DFT results

| compound | space group | system | functional | remark | result | experiment |
|---|---|---|---|---|---|---|
| C42H24N16O2 | P-1 | - | r²SCAN+D3(BJ) | doubtful: the gap is so narrow that the bands may be crossed or inverted | theoretical minimum vertical band gap 0.067 eV | - |
| Rb2TiWN4 | I-4, No. 82 | biaxial ε_∥ = +2%, (001) plane | HISS+SOC | - | theoretical minimum vertical band gap 3.248 eV; directionally averaged hole effective mass (harmonic mean) 0.682 m₀; strain energy 4.395 meV per atom; mean in-plane normal stress in the tension-positive convention 1.858 GPa | - |
| wurtzite magnesium telluride | P63mc, No. 186 | - | r²SCAN+rVV10 | - | theoretical minimum vertical band gap 3.147 eV | band gap = 3.49 eV (β, wurtzite, direct) |
| SrInCuS2Se | Cmcm, No. 63 | - | SCAN0 | - | theoretical minimum vertical band gap 2.096 eV | - |
| HgCN2 (mercuric cyanamide) | P21/c, No. 14 | biaxial ε_∥ = -1%, (001) plane | DD-r²SCANH | - | theoretical minimum vertical band gap 3.826 eV; median optical excitation energy 8.385 eV | - |
| B2NSb | - | 2D form, ε_biax = +0.75% in plane | PBE0@PBE | - | theoretical minimum vertical band gap 1.595 eV | - |
| Ne (neon) | Im-3m, No. 229 | - | LDA | - | theoretical minimum vertical band gap 12.00 eV | Ne (fcc, Fm-3m): band gap = 21.69 eV |
| BaMgO2 | P4/nmm, No. 129 | - | HSE06 | - | theoretical minimum vertical band gap 4.394 eV | - |
| GaBr2 (digallium tetrabromide) | C2/m, No. 12 | - | DD-PBE0 | - | theoretical minimum vertical band gap 4.079 eV; median optical excitation energy 8.552 eV | - |
| wolframite-type MgMoO4 | P2/c | - | HSE06 | - | theoretical minimum vertical band gap 3.927 eV | MgMoO4 (C2/m): band gap = 4.97 eV (single crystal, optical absorption edge) |
| Ge2PN3 | P21, No. 4 | - | HSE06 | - | theoretical minimum vertical band gap 2.512 eV; median optical excitation energy 5.898 eV | - |
| Na2AgBiS4 | I-4 | - | HSE06 | - | theoretical minimum vertical band gap 1.583 eV | - |